Mg₃CdO₄ (P4̄3m) | DFT (PBEsol) | bulk elastic modulus: 117 GPa
WMo3 (R-3m), (0001) surface, 3.7 Å film | PET-OMat-S (machine-learned potential) | surface energy: 3.0 J m-2
PtS₂, two-dimensional crystal | DFT (PBEsol) | VBM depth below vacuum: 6.3 eV
inverse spinel MgGa₂O₄ (Imma) | DFT (PBE) | calculated largest E_g near the Fermi energy: 2.685 eV | calculated energy gap between occupied and unoccupied states: 2.685 eV
Ni₂GeSi (Pmc2₁) | SevenNet-0 (machine-learned potential) (remark: without LO-TO splitting) | highest optical phonon frequency at Γ: 336 cm⁻¹
Sr3BaHF7 (Amm2) | HSE03 | calculated energy gap: 5.8 eV
fluorite-type PtSn₂ | DFT (PBEsol) | cell volume per atom: 22 Å3/atom [lab value: volume 22.25 Å³/atom (diffraction)]
TiSn₂Se₆ (C2/m) | PET-MAD-S 1.6 (machine-learned potential) (remark: doubtful: it includes the strain energy of another functional's geometry) | formation energy: -0.7 eV per atom
Pb₈SeS₃Te₄ (I4/mmm) | HSE06 hybrid DFT (remark: doubtful: it includes the strain energy of another functional's geometry) | mixing energy relative to Pb₂SeTe and Pb₂STe in the P4/mmm structure: -0.355 meV atom⁻¹
rock-salt PbTe (Fm3̄m), (001)-oriented surface, 9.6 Å film | DFT (PBEsol) | surface energy: 0.3 J m-2
Mo (Im3̄m), (110)-oriented surface, 4.4 Å film | DFT-LDA | average nearest-neighbor distance: 2.525 Å | separation of the film's two opposite outermost atomic planes: 1.987 Å | shortest interatomic distance d_min: 2.525 Å
beta-MoSi₂ (P6₂22), (112̄0)-oriented surface, 3.8 Å film | r2SCAN+D3(BJ) | surface energy: 2.6 J m-2
WMoAl₁₀ (P312), neutral tungsten-on-aluminum antisite defect (site 4 of 5), 36-atom cell | DFT (PBE) | D(E) averaged from about 0.4 eV below to about 0.4 eV above E_F: 0.291 states/eV per atom
ThAl₂ (Fd3̄m), zinc substitutional on aluminum, 1 in 16 | r2SCAN meta-GGA | substitution energy E_sub: 0.3 eV
B2 KCl, (110)-oriented surface, 16.3 Å film | DFT (PBE) | VBM depth below vacuum: 5.6 eV [lab value: KCl (Fm-3m): ionisation energy 8.6 eV (slow-electron absorption)]
delta-Al3Ni2 (P-3m1), (0001) surface, 14.7 Å film | PW91 | D(E) averaged from about 0.2 eV below to about 0.2 eV above E_F: 0.260 states/eV per atom
Ba₂ZrSnO₆ (P4/mmm) | r2SCAN meta-GGA | calculated energy gap: 4.2 eV [lab value: BaZr0.5Sn0.5O3 (alloy, Pm-3m): band gap 4.2 eV (UV-vis diffuse reflectance at room temperature)]
Ga₂AlAs₂Sb (Pmn2₁), (100)-oriented surface, 8.2 Å film | vdW-DF-C09 | calculated direct gap E_g,dir: 1.081 eV
Li₃Sc (Pm3̄m) | DFT (PBE) | formation energy: 0.3 eV per atom
MgZn7O8 (P3m1), neutral Zn vacancy (site 5 of 7), 48-atom cell | DFT (PBEsol) | mean outward NN displacement Δr around the defect: 0.236 Å | maximum change in position of a host atom: 0.252 Å
Ge₃Si (Imm2), (010)-oriented surface, 19.6 Å film, hydrogen-capped | HSE06@PBE | VBM depth below vacuum: 4.4 eV
diamond cubic Si (Fd-3m), (111) surface, 12.6 Å film, hydrogen-capped | DFT (PBEsol) | calculated energy gap: 0.9 eV [lab value: bulk Si (adamantine, Fd-3m): band gap 1.12 eV (300 K)]
Fe₃Co (Cmmm), (010)-oriented surface, 4.0 Å film | DFT (PBE) | net magnetic moment μ: 2.5 μ_B/atom
Sc₃HfZr₂FeTe₂ (Pm) | DFT (PBE) (remark: doubtful) | cell volume per atom: 21 Å3/atom
SnGa₄Se₇ (Pc), neutral vacancy on the selenium sublattice (site 6 of 7), 24-atom cell, from the pure elements | DFT-LDA (remark: doubtful: it includes the strain energy of another functional's geometry) | defect formation enthalpy ΔH_f: 2.3 eV
LaYSi (I4/mmm), (100)-oriented surface, 8.9 Å film | DFT (PBEsol) | D(E) averaged from about 0.2 eV below to about 0.2 eV above E_F: 1.333 states/eV per atom
Zn₂GeSiN₄ (Pc) | PET-OMat-S (machine-learned potential) | bulk elastic modulus: 176 GPa
A-type Ce₂O₃, (0001)-oriented surface, 5.9 Å film | DFT (PBEsol) (remark: doubtful) | D(E) averaged from about 0.2 eV below to about 0.2 eV above E_F: 1.838 states/eV per atom
In₂GaAs₂Sb (Cm), neutral gallium-on-antimony antisite defect, 30-atom cell | DFT (PBE) | mean outward NN displacement Δr around the defect: -0.136 Å | maximum change in position of a host atom: 0.168 Å
1T-VS₂, two-dimensional crystal, 1 layer | r2SCAN+D3(BJ) | D(E) averaged from about 0.2 eV below to about 0.2 eV above E_F: 0.760 states/eV per atom
MgCdZn₃S₅ (R3m) | DFT-LDA (remark: without LO-TO splitting) | highest optical phonon frequency at Γ: 403 cm⁻¹
BN (F4̄3m), (110)-oriented surface, 12.8 Å film | HSE06@PBE | calculated direct gap E_g,dir: 4.571 eV [lab value: BN (hexagonal (layered), P63/mmc): smallest direct gap 6.42 eV (film, 300 K, photocurrent excitation spectroscopy)]